DFT results

With r2SCAN, we obtain for the neutral point defect V_{N} in monoclinic NiN2S2 [#12] (35-atom cell, chemical potentials of the pure elements) (remark: doubtful: it includes the strain energy of another functional's geometry) a formation energy of 2.63 eV.

Calculations on the (010) surface of Nb3Mo2Ru [Cmmm] (6.7 Å film) with PET-OMat-S (machine-learned potential) yield a surface energy of 2.45 J/m2.

Calculations on the point defect Zr_{Sn} in ζ′-Au5Sn (sublattice concentration 1/4) with HISS yield a density of states within about 0.4 eV of the Fermi level of 0.259 states/eV per atom.

With HSE06, we obtain for the neutral point defect V_{Si} in clinohedrite (CaH2ZnSiO5) (40-atom cell, chemical potentials of the pure elements) a formation energy of 13.48 eV.

Calculations on the point defect Mn_{Ti} in tetragonal intermetallic TiPd6In [#123] (sublattice concentration 1/4) with r2SCAN yield a density of states within about 0.4 eV of the Fermi level of 0.599 states/eV per atom, a spin polarisation near the Fermi level of 2.11 %, a net spin moment of the cell of 4.544 μB and a largest spin moment on one atom of 4.303 μB.

Calculations on the point defect Co_{Si} in CaF2-type nickel disilicide (sublattice concentration 1/32) with BEEF-vdW (remark: doubtful) yield a substitution energy of -0.68 eV.

With HSE06, we obtain for monoclinic intermetallic Co2Pd3Ni4 [#12] a computed band gap of 0.00 eV.

Calculations on Sn substituting for I (site 3 of 4) in BaPdI4O12 [P1] (25% Sn) with DD-RSH-CAM (remark: doubtful) yield a computed widest gap near the Fermi level of 2.872 eV. In the lab, undoped BaPdI4O12 (P1) shows a band gap of 1.97 eV (UV-vis diffuse reflectance).

Calculations on the (10-10) surface of ScCo2 [P63/mmc] (12.4 Å film) with PBEsol yield a surface energy of 2.19 J/m2.

Calculations on the neutral point defect O_{i} in tetragonal intermetallic MgSc2Zn [#123] (32-atom cell, chemical potentials of the pure elements) with PBEsol yield a formation energy of -5.18 eV.

Calculations on the neutral point defect Vac_{V} (site 2 of 2) in trigonal TiV2MoN4 (titanium vanadium molybdenum nitride) [#156] (32-atom host supercell) with TASK yield a density of states within about 0.4 eV of the Fermi level of 0.348 states/eV per atom.

With HSE06, we obtain for the point defect Au_{Pd} in tetragonal BaPdRhGe2 (barium palladium rhodium germanide) [#119] (sublattice concentration 1/5) a substitution energy of 1.27 eV.

With r2SCAN, we obtain for the (100) surface of tetragonal SrCuCrAs2 (strontium copper chromium arsenide) [#119] (t_film = 4.0 Å) a net magnetic moment of 0.60 μB/atom.

With r2SCAN, we obtain for the point defect Te_{Se} (site 3 of 3) in hexagonal NbMo3S2Se6 [#187] (sublattice concentration 1/18) (remark: doubtful: it includes the strain energy of another functional's geometry) a substitution energy of 0.76 eV.

With SevenNet-l3i5 (machine-learned potential), we obtain for Cl substituting for N (next to 4 Nb, 1 Ti and 1 Zr) in Zr2TiNbN4 [P4mm] (1 in 16) a substitution energy of 2.37 eV.

Calculations on the point defect Bi_{Ru} in tetragonal BaSrRu2O6 (barium strontium ruthenium oxide) [#121] (sublattice concentration 1/6) with r2SCAN yield a lattice constant a of 5.687 Å, a lattice constant c of 8.183 Å, a mean distance from the doped site to its 6 nearest neighbours of 2.246 Å and a change in volume per atom of 5.234 %.

Calculations on the point defect As_{S} (site 5 of 6) in trigonal HfZrPtS6 (hafnium zirconium platinum sulfide) [#156] (sublattice concentration 1/24) with TASK yield a net spin moment of the cell of 0.981 μB and a largest spin moment on one atom of 0.191 μB.

Calculations on the (101) surface of tetragonal VMo4Si3 (vanadium molybdenum silicide) [#140] (t_film = 6.4 Å) with HSE06 (remark: doubtful: it includes the strain energy of another functional's geometry) yield a surface energy of 2.64 J/m2.

With LDA, we obtain for the point defect Sn_{Ti} in L12 titanium trialuminide (sublattice concentration 1/8) a density of states within about 0.4 eV of the Fermi level of 0.560 states/eV per atom.

Calculations on the (110) surface of CaSc4Zn5 [P4/mmm] (9.5 Å film) with HSE06 yield a density of states within about 0.2 eV of the Fermi level of 0.707 states/eV per atom.

Calculations on the point defect W_{Ta} (next to 6 Mo and 2 Ta) in trigonal intermetallic Ta2Mo [#164] (sublattice concentration 1/24) with HSE06 yield a density of states within about 0.4 eV of the Fermi level of 0.765 states/eV per atom.

With r2SCAN, we obtain for tetragonal intermetallic MgCo2Sn [#123] a density of states within about 0.4 eV of the Fermi level of 0.548 states/eV per atom.

With r2SCAN, we obtain for the point defect Sn_{Al} in monoclinic Sr2AlBiO6 (strontium aluminum bismuth oxide) [#14] (sublattice concentration 1/4) a substitution energy of 3.56 eV.

With PBEsol, we obtain for the neutral point defect Rh_{Zr} in tetragonal intermetallic ZrRhAl5 [#123] (28-atom cell, chemical potentials of the pure elements) a formation energy of 1.10 eV.